TaNbB4 [P6/mmm], (1+1) SL / BEEF-vdW / formation energy -0.7 eV per atom
YRh [P63/mmc] / HSE06 / formation energy -1.0 eV per atom [observed: YRh (Pm-3m): formation enthalpy = -152 kJ/mol]
zinc-blende ScN / LDA / formation energy -1.9 eV per atom [observed: ScN (Fm-3m): formation enthalpy = -285 kJ/mol (298 K)]
Bi4Se2S [R-3m] / HSE06+D3(BJ) / formation energy -0.3 eV per atom